Computed values

Y₆ScBN₈ in P2/m was studied in r2SCAN, where its energy of formation equals -1.44 eV/atom. Within PBEsol, MgZn4Se5 in I4/mmm is found to have a volume of 18.7 Å³/atom. Within WC, Ru₃Ge in P6₃/mmc (using the Fe₃Ge cell parameters) is found to have a theoretical band gap of 0.00 eV. carbon dioxide (CO₂) in P4₂/mnm (P = 1.5 GPa) was studied in rev-vdW-DF2, where its volume equals 12.6 Å³/atom. In experiments on CO2 (Pa-3) at ambient pressure, the volume is 14.82 Å³/atom (150 K, diffraction). Within LDA, Ag7In in Fm-3m is found to have a density of states within about 0.2 eV of the Fermi level of 0.210 states/eV per atom. Within PBEsol, RbVP₂O₈ in C2/m (remark: doubtful) is found to have a hole mass (harmonic mean over directions) of 2.837 m_e. PuNi₃ in Pm3̄m was studied in r2SCAN (remark: doubtful), where its energy of formation equals -0.09 eV/atom. Within mBJ, Al₂Ge₂O₇ in C2/c is found to have a mean electron mass of 0.48 m_e.